{"formula": "ordered Ge0.9Si0.1", "sg": "I-4m2", "xc": "PET-OMAD-S (machine-learned potential)", "frequency of the lowest Γ-point optical mode (negative values denote imaginary frequencies) [1/cm]": 60.24}
{"formula": "AuAg", "sg": "P6_3/mmc", "case": "cell parameters taken from AuSn", "xc": "DFT-PBE", "nearest-neighbor distance averaged over all atoms [Å]": 2.869, "average Ag-site bond length (6 nearest neighbors) [Å]": 2.911}
{"formula": "InAl2P3", "sg": "P3m1", "xc": "DFT-PBEsol", "E_form [eV per atom]": -0.43}
{"formula": "Rb2PtCl4", "sg": "P4/mmm", "case": "uniaxial [110] strain of +1%", "xc": "DFT-PBEsol", "mean transverse normal strain [%]": -0.418}
{"formula": "HfGeSi2O8", "sg": "Pmmm", "case": "+1.2% uniaxial strain along [100]", "xc": "DFT-PBE", "longest Ge–neighbour distance in the first coordination sphere [Å]": 1.953, "mean transverse normal strain [%]": -0.412}
{"formula": "Sb2Se3", "sg": "Pnma", "case": "ε_biax = +1% in the (100) plane", "measured": "unstrained Sb2Se3 (Pnma): electron mass = 2.2 m_e", "xc": "PBE+D3(BJ)", "remark": "doubtful", "electron effective mass [m_0]": 0.49}
{"formula": "Ba2TiSnO6", "sg": "P4/mmm", "case": "+2.4% uniaxial strain along [001], other dimensions held", "xc": "LDA+U", "electron effective mass [m_0]": 0.31}
{"formula": "B4N3Sb", "sg": "P-6m2", "xc": "PBE+D3(BJ)", "calculated density [g/cm³]": 3.368, "nearest-neighbor distance averaged over all atoms [Å]": 1.731, "length of lattice vector a [Å]": 2.999, "unit-cell edge length c [Å]": 13.11, "average Sb-site bond length (3 nearest neighbors) [Å]": 1.731}
{"formula": "GeSe2", "sg": "Ibam", "xc": "DFT (LDA)", "directional harmonic mean hole mass ⟨1/m_h*⟩⁻¹ [m_0]": 1.442}
{"formula": "Re2SSe3", "sg": "P3m1", "case": "on the lattice of W2SSe3", "xc": "DFT (LDA)", "mean density of states in a window of roughly ±0.2 eV centred on E_F [states/eV per atom]": 0.821}
{"formula": "BeAl", "sg": "P-6m2", "case": "pressure: 12 GPa", "xc": "rev-vdW-DF2", "mean density of states in a window of roughly ±0.2 eV centred on E_F [states/eV per atom]": 0.383, "⟨v_F⟩ [10⁵ m/s]": 11.37}
{"formula": "BiSbTe3", "sg": "R3m", "case": "R3m site ordering, fraction of unlike pairs = 50%", "xc": "revPBE+D3(BJ)", "remark": "doubtful: it includes the strain energy of another functional's geometry", "relative energy vs. P21/m ordering [meV atom⁻¹]": 0.351}
{"formula": "Hf2Sn2PI", "sg": "P4mm", "xc": "optB86b-vdW", "cell volume per atom [A^3/atom]": 22.4}
{"formula": "Zn6S5Se", "sg": "P-4m2", "xc": "HSE06+D3(BJ)", "calculated min. direct gap [eV]": 3.166}
{"formula": "Pb2TiSnO6", "sg": "P4mm", "xc": "vdW-DF-C09", "E_form [eV per atom]": -2.08}
{"formula": "MnFe2PtNi8", "sg": "P4mm", "xc": "PET-OMat-S (machine-learned potential)", "elastic modulus C44 [GPa]": 133.6, "ν_VRH": 0.200, "longitudinal sound speed in the polycrystalline material [km s⁻¹]": 5.026, "v_t (polycrystal) [km s⁻¹]": 3.076, "Debye temperature Θ_D from the average sound velocity [K]": 447.5}
{"formula": "SnF2", "sg": "Fm-3m", "xc": "DFT-PBEsol", "total-energy difference E − E_P41212 [meV atom⁻¹]": 51.61}
{"formula": "HfNb7C2N6", "sg": "Pmm2", "xc": "DFT-r2SCAN", "mean density of states in a window of roughly ±0.4 eV centred on E_F [states/eV per atom]": 0.409}
{"formula": "B1 AlN", "measured": "AlN (hexagonal, P63mc): band gap = 5.9 eV (293 K)", "xc": "GW (G0W0 from PBE)", "calculated electronic band gap [eV]": 6.03}
{"formula": "ordered W0.5Mo0.5Te2", "sg": "P-6m2", "case": "pressure: 4 GPa", "xc": "rev-vdW-DF2", "length of lattice vector a [Å]": 3.474, "unit-cell edge length c [Å]": 13.49, "calculated density [g/cm³]": 9.304, "nearest-neighbor distance averaged over all atoms [Å]": 2.714}
{"formula": "H4FePtO4", "sg": "P2/m", "xc": "rVV10", "net magnetic moment μ [μ_B/atom]": 0.22}
{"formula": "Li2PdIn", "sg": "F-43m", "xc": "MACE-MPA-0 (machine-learned potential)", "remark": "without LO-TO splitting", "maximum zone-center phonon frequency (no LO-TO splitting) [1/cm]": 344}
{"formula": "Mg3PSb", "sg": "Pmm2", "xc": "DFT-PBEsol", "cell volume per atom [A^3/atom]": 25.0}
{"formula": "HfMoCN", "sg": "P3m1", "case": "ε_biax = -2.4% in the (0001) plane", "xc": "DFT-r2SCAN", "strain perpendicular to the (0001) plane [%]": 2.174}
{"formula": "Eu2Rh5B4", "sg": "Fmmm", "xc": "PBE+U", "E_form [eV per atom]": -0.58}
{"formula": "NbMoSe2Te2", "sg": "P-6m2", "case": "ε_biax = +1% in the (0001) plane", "xc": "rev-vdW-DF2", "strain perpendicular to the (0001) plane [%]": -0.470}
{"formula": "rock-salt ZrC", "measured": "volume = 12.98 Å³/atom (298 K, diffraction)", "xc": "r2SCAN+rVV10", "cell volume per atom [A^3/atom]": 13.0}
{"formula": "CoNiF4", "sg": "Cmmm", "xc": "PET-OMat-S (machine-learned potential)", "frequency of the lowest Γ-point optical mode (negative values denote imaginary frequencies) [1/cm]": 73.22}
{"formula": "NbTe2", "case": "sheet, biaxially strained in plane by -1.2%", "xc": "PBEsol+SOC", "mean density of states in a window of roughly ±0.2 eV centred on E_F [states/eV per atom]": 1.120}
{"formula": "TiSi", "sg": "Cmmm", "case": "uniaxial [001] strain of -2%", "measured": "unstrained TiSi (Pnma): density = 4.32 g/cm³ (X-ray)", "xc": "DFT-PBEsol", "length of lattice vector a [Å]": 3.658, "b lattice parameter [Å]": 4.130, "unit-cell edge length c [Å]": 3.711, "calculated density [g/cm³]": 4.500, "nearest-neighbor distance averaged over all atoms [Å]": 2.605, "min. Ti–1NN distance [Å]": 2.605}
{"formula": "TiCo2Ni", "sg": "P4/mmm", "case": "ε_biax = +0.8% in the (100) plane", "xc": "MACE-MPA-0 (machine-learned potential)", "cell volume per atom [A^3/atom]": 11.9}
{"formula": "Mg6CuS7", "sg": "R-3m", "xc": "MACE-MPA-0 (machine-learned potential)", "E_form [eV per atom]": -1.20}